When BaSr2Zn4 (Immm) is calculated with r2SCAN, the stiffness matrix element C44 is 8.9 GPa, the stiffness matrix element C55 is 11.0 GPa and the stiffness matrix element C66 is 9.0 GPa. When C5H8IN3 (P2_1/c, #14) is calculated with r2SCAN+rVV10, the cell volume per atom is 11 A^3/atom. When it is measured, the volume is 11.41 Å³/atom (100 K, diffraction). When Al3CuPt4Ca2 (P-4m2, #115) is calculated with r2SCAN, the ε_2^inter(0.5 eV) is 106, the ε_2^inter(0.75 eV) is 64, the ε_2^inter(1 eV) is 44, the ε_2^inter(1.25 eV) is 33, the ε_2^inter(1.5 eV) is 22 and the ε_2^inter(2 eV) is 16. When Y2CaO2 (I4/mmm, #139) is calculated with r2SCAN+rVV10, the stiffness matrix element C11 is 108 GPa, the stiffness matrix element C12 is 24.5 GPa, the stiffness matrix element C13 is 20.0 GPa, the stiffness matrix element C33 is 63.0 GPa, the stiffness matrix element C44 is 13.2 GPa and the stiffness matrix element C66 is 49.0 GPa. When NbTiLaO6 (C2, #5) is calculated with r2SCAN, the bulk elastic modulus is 128 GPa. We ran r2SCAN on SnMg (R-3m, #166) and found that its bulk resistivity times mean free path along the axis where the product is largest is 64.2 ×10⁻¹⁶ Ω m². When FeMoNb2 (P4/mmm, #123) is calculated with r2SCAN, the d(log moment)/d(log volume) is 2.57 and the bulk modulus of elasticity is 187 GPa. When GaCuSr2O3S (P4/nmm, #129) is calculated with r2SCAN, the electron mass m* in the basal (ab) plane is 0.28 m₀ and the electron effective mass m_e* along the c direction is 0.47 m₀.